PdSeBr [C2/m]; HLE16; calculated E_g^dir 1.085 eV
Ga5Al3Se5S3 [P3m1], +1.5% uniaxial strain along [1-100]; PBE0; calculated E_g^dir 2.878 eV
Lu2CCl2 [R-3m, No. 166]; revPBE0; calculated E_g^dir 2.643 eV
epsilon-TeI4, uniaxial [001] strain of +0.75%; rev-vdW-DF2; calculated E_g^dir 1.400 eV
Mg2AsN3 [Cmc2_1, No. 36], [100]–[001] shear strain: +3.38%; HSE06 hybrid DFT; calculated E_g^dir 4.250 eV; 50th-percentile optical transition energy 9.703 eV; E_strained − E_unstrained 3.764 meV/atom; tangential stress 2.989 GPa
C18H16N2S4 [P-1, No. 2]; DD-RSH-CAM; calculated E_g^dir 2.511 eV
ordered GaSbTe2.5Se0.5 [P1, No. 1]; DFT-LDA; calculated E_g^dir 0.949 eV
Sb2S2Se [R-3m, No. 166]; r2SCAN+D4; calculated E_g^dir 0.688 eV [experimental value: Sb2S2Se (alloy, Pnma): band gap = 1.42 eV (film, optical transmission)]
ordered Rb0.5K0.5CuC2 [P-4m2, No. 115], at a pressure of 2 GPa; DFT (PBEsol); calculated E_g^dir 1.535 eV
SrPbMo2O8 [I-4], -0.8% uniaxial strain along [001]; RS-DDH; calculated E_g^dir 5.299 eV
C6H10BrNO2 [P-1, No. 2]; vdW-DF2; calculated E_g^dir 4.535 eV
SiF4 [C2/c, No. 15], biaxial ε_∥ = +2%, (001) plane; HSE06+D3; calculated E_g^dir 10.27 eV; E_strained − E_unstrained -0.820 meV/atom; average in-plane stress (σ_xx + σ_yy)/2 (tensile > 0) 0.293 GPa
Pb2Mg2S3Se [R3m]; evGW@r2SCAN; calculated E_g^dir 2.031 eV
InSeCl7 [P1], at 4 GPa; r2SCAN+D4; calculated E_g^dir 3.299 eV
LiIrSi2O6 [R3, No. 146]; DFT (PBEsol); calculated E_g^dir 2.640 eV
HgAl2Po4 [I-4, No. 82], biaxial ε_∥ = +1%, (001) plane; HSE06 hybrid DFT; calculated E_g^dir 0.851 eV; E_strained − E_unstrained 0.675 meV/atom; average in-plane stress (σ_xx + σ_yy)/2 (tensile > 0) 0.317 GPa
CsGeO6Cl [P312, No. 149], uniaxial [11-20] strain of -0.8%; r2SCAN meta-GGA; calculated E_g^dir 2.594 eV
CdGaAlSe2TeS [P1], on the lattice of MgGaAlSe2TeS; HSE06 hybrid DFT; calculated E_g^dir 2.438 eV
beta-InSe [P63/mmc], -2% uniaxial strain along [0001]; DD-r2SCANH; calculated E_g^dir 1.373 eV [experimental value: unstrained InSe (P63/mmc): band gap = 1.34 eV (single crystal, 17 K, optical absorption edge)]
c-Zr3N4; HSE06 hybrid DFT; calculated E_g^dir 1.580 eV [experimental value: band gap = 1.6 eV (cubic Th3P4 type, direct; spectroscopy combined with theory, soft X-ray spectroscopy)]
CCl2Se4 [Pna2_1, No. 33]; vdW-DF3-opt2 (remark: doubtful: it relaxed to a cell whose proportions differ from the given one's by over 8%); calculated E_g^dir 1.330 eV
monoclinic benzene (C6H6) [P2_1/c, No. 14]; DSH; calculated E_g^dir 7.233 eV
LiLu2NbO6 [P21/c], on the lattice of LiLa2NbO6; DSH; calculated E_g^dir 6.535 eV
C4H10F4GeS2 [P2_1/c, No. 14], at a pressure of 4.5 GPa; PBEsol+D3(BJ); calculated E_g^dir 4.639 eV
RuO4 [C2/c], +2% biaxial strain in the (001) plane, other dimensions held; DD-r2SCANH; calculated E_g^dir 4.921 eV
P2O3 [P2_1/m, No. 11]; r2SCAN+D3(BJ); calculated E_g^dir 3.997 eV
ScGe3O6H3 [R3m, No. 160], at a pressure of 6 GPa; PBE0; calculated E_g^dir 3.803 eV
rock-salt BaO [Fm-3m], +1.5% shear strain between [001] and [110]; HSE06 hybrid DFT; calculated E_g^dir 3.325 eV; E_strained − E_unstrained 0.414 meV/atom; tangential stress 0.554 GPa [experimental value: unstrained BaO (NaCl type, Fm-3m): smallest direct gap = 3.98 eV (single crystal, 2 K, direct gap at X point)]
Be2Zn3Se3Te2 [R3m, No. 160], at a pressure of 1 GPa; GW (G0W0 from r2SCAN); calculated E_g^dir 2.260 eV
SrMg2P2O8 [P-3, No. 147]; HSE06 hybrid DFT; calculated E_g^dir 6.710 eV
SnPt4S3Se7 [P3m1, No. 156], -2.25% equibiaxial strain in (0001), other strain components zero; GFN1-xTB (tight binding) (remark: doubtful: the gap is so narrow that the bands may be crossed or inverted); calculated E_g^dir 0.464 eV
C5H6N2O5 [P-1], at 2 GPa; vdW-DF-cx; calculated E_g^dir 2.633 eV